Calculated properties

WNi2 [Immm], +1% biaxial strain in the (001) plane / HSE / density of states within about 0.2 eV of the Fermi level 0.406 states/eV per atom / mean Fermi velocity 6.183 10⁵ m/s / energy relative to the unstrained cell 3.944 meV/atom / mean in-plane stress, positive in tension 5.258 GPa
rocksalt BaO [Fm-3m] / LDA / static dielectric constant 62.5; vs lab value: static permittivity 34 (dielectric measurement up to radio frequencies)
VTa2Mo [P4/mmm] / PET-MAD-S 1.6 (machine-learned potential) / bulk modulus 164 GPa
W2V2SSe7 [P3m1], on the lattice of W2Mo2SSe7 / LAK / calculated band gap 0.00 eV
LiBeN [P21/c] / HSE / calculated smallest direct gap 4.192 eV
Sr5MgO6 [C2/m], +2% biaxial strain in the (100) plane / r²SCAN / lattice constant a 6.102 Å / lattice constant b 10.91 Å / lattice constant c 6.261 Å / density 4.734 g/cm³ / mean distance to the nearest neighbour 2.442 Å / shortest distance from Sr to its first shell of neighbours 2.514 Å
Ge2P2Te5 [P-3m1] / rVV10 (remark: without LO-TO splitting) / highest zone-center phonon frequency 243 cm-1
CuNO3 [R-3c] / vdW-DF2 / lowest optical phonon at the zone centre (negative if imaginary) 93.07 cm⁻¹
BiSbGeO5 [Cm], +0.8% uniaxial strain along [001] / HSE / calculated band gap 3.51 eV
sphalerite (ZnS), -2% uniaxial strain along [001] / GGA-PBEsol (remark: without LO-TO splitting) / highest zone-center phonon frequency 284 cm-1; vs lab value: unstrained ZnS (F-43m): highest zone-centre phonon 278 cm⁻¹ (at 16 K, by Raman scattering)
chalcopyrite CuBS2, -0.5% uniaxial strain along [110] / SCAN / calculated band gap 2.00 eV; vs lab value: unstrained CuBS2 (I-42d): band gap 3.61 eV (powder, UV-Vis diffuse reflectance)
KSnH [P21/m] / PBEsol+SOC / formation energy -0.22 eV/atom
SnGe3Si6 [R3m], -1.2% biaxial strain in the (0001) plane / mTASK / calculated smallest direct gap 1.066 eV
Ti3Rh2Ag [P4/mmm] / r²SCAN / resistivity times mean free path, ρλ (in the basal plane) 10.46 10⁻¹⁶ Ω m² / resistivity times mean free path, ρλ (along c) 16.77 10⁻¹⁶ Ω m²
MgV2O6 [C2/m] / r²SCAN (remark: without LO-TO splitting) / highest zone-center phonon frequency 1015 cm-1; vs lab value: highest zone-centre phonon 922 cm⁻¹ (monoclinic brannerite-type, powder, 300 K, Raman)
NbFeSb [F-43m], -3% biaxial strain in the (001) plane / r²SCAN (remark: without LO-TO splitting) / highest zone-center phonon frequency 288 cm-1
Sr3NbSn2O9 [P-3m1] / GGA-PBEsol / formation energy -2.44 eV/atom
CaMgGa3 [I-4m2], on the lattice of CaZnGa3 / r²SCAN / calculated band gap 0.00 eV
CsLiI2 [P4/nmm], +3% uniaxial strain along [001] / r²SCAN / lowest optical phonon at the zone centre (negative if imaginary) 21.68 cm⁻¹ / mean electronic relative permittivity 2.976 / long-wavelength refractive index (mean over directions) 1.725 / birefringence (extraordinary less ordinary index) -0.044
Ti2ZnIn [P4/mmm] / PET-MAD-S 1.6 (machine-learned potential) / volume 17.0 Å³/atom
Zn5NiO6 [C2/m], +4.5% shear strain between [100] and [010] / AM05 / largest spin moment on one atom 1.491 μB
B5N4As [I-4] / PET-OMAD-S (machine-learned potential) (remark: without LO-TO splitting) / highest zone-center phonon frequency 1049 cm-1
InGaAl2N4 [C2/m], at 12 GPa / HSE / lowest optical phonon at the zone centre (negative if imaginary) 164.7 cm⁻¹
SnPbSi6 [P-42m], on the lattice of SnGeSi6 / HLE17 / calculated smallest direct gap 0.387 eV
Cd2YSbO6 [R3] / MACE-MPA-0 (machine-learned potential) (remark: without LO-TO splitting) / highest zone-center phonon frequency 669 cm-1
Sr2MgCd3In2Sn2 [C2] / PET-OMAD-S (machine-learned potential) / transverse speed of sound in a polycrystal 1.835 km/s / elastic Debye temperature 203.7 K
HgZn4Te5 [I-4m2], at 2 GPa / HSE / calculated smallest direct gap 1.707 eV
SrMg5N2Sb2 [I4/mmm] / HSE / hole mass (harmonic mean over directions) 0.163 m_e
K2HgSiSe4 [I-42m] / PET-OMat-S (machine-learned potential) (remark: without LO-TO splitting) / highest zone-center phonon frequency 382 cm-1
Tl5P3S3 [Pmm2] / rSCAN (remark: doubtful: it includes the strain energy of another functional's geometry) / formation energy 0.02 eV/atom
NbP2 [C2/m], +1% biaxial strain in the (001) plane / r²SCAN+D3(BJ) / volume 16.0 Å³/atom
Ta6C5 [C2/m], -2% biaxial strain in the (001) plane / r²SCAN (remark: without LO-TO splitting) / highest zone-center phonon frequency 725 cm-1